At the Stillinger-Weber (force field) level, Cd3Hg2S4Te in R3m ((10-10) in-plane biaxial strain of +1.5%) shows a V/N of 26.9 Å3/atom.
At the HSE06 level, LiAgC2 in P-6m2 (-1.5% biaxial strain in the (0001) plane) shows a V/N of 16.4 Å3/atom.
At the r2SCAN level, Lu6AsS4 in Cmcm shows a V/N of 20.5 Å3/atom.
According to SOGGA, SnZnPb2Te4 in P4/mmm has a V/N of 29.9 Å3/atom.
According to vdW-DF-cx+U, CdZnTe2 in R3m (-2% biaxial strain in the (0001) plane) has a V/N of 30.3 Å3/atom.
When MoP (P-6m2) is measured, the volume is 14.35 Å³/atom (diffraction). At the PBEsol level, MoP in I41md shows a V/N of 14.2 Å3/atom.
At the r2SCAN level, TiCd6O8 in Fm-3m (at 2 GPa) shows a V/N of 13.4 Å3/atom.
According to HSE06, In4La3Ge2 in C2/m ((001) in-plane biaxial strain of +3%) has a V/N of 29.1 Å3/atom.
Measurements on C18H10Cl2O2S2 (P-1) at ambient pressure find a volume of 11.20 Å³/atom (130 K, diffraction). According to r2SCAN+D3(BJ), C18H10Cl2O2S2 in P-1 (at 4 GPa) has a V/N of 9.3 Å3/atom.
At the PBEsol level, Na2HgMnCl6 in R3 (spins alternating (10-10) planes) shows a V/N of 23.5 Å3/atom.
According to r2SCAN+D3(BJ), AlSH in P1 has a V/N of 18.7 Å3/atom.
Experiment gives unstrained CuAlS2 (I-42d) a volume of 18.38 Å³/atom (diffraction). At the r2SCAN level, chalcopyrite CuAlS2 in I-42d (+1% biaxial strain in the (001) plane) shows a V/N of 18.5 Å3/atom.
According to GAM, Mo2Sr3Se7 in I4/mmm has a V/N of 28.1 Å3/atom.
At the PET-OMat-S (machine-learned potential) level, Pd2Sc2Ge3 in Cmcm shows a V/N of 18.0 Å3/atom.
At the r2SCAN level, AlCo5IrMo in Amm2 ((100) in-plane biaxial strain of -1.5%) shows a V/N of 11.4 Å3/atom.
According to PET-OMat-S (machine-learned potential), ZnCs2ClI3 in Immm has a V/N of 43.0 Å3/atom.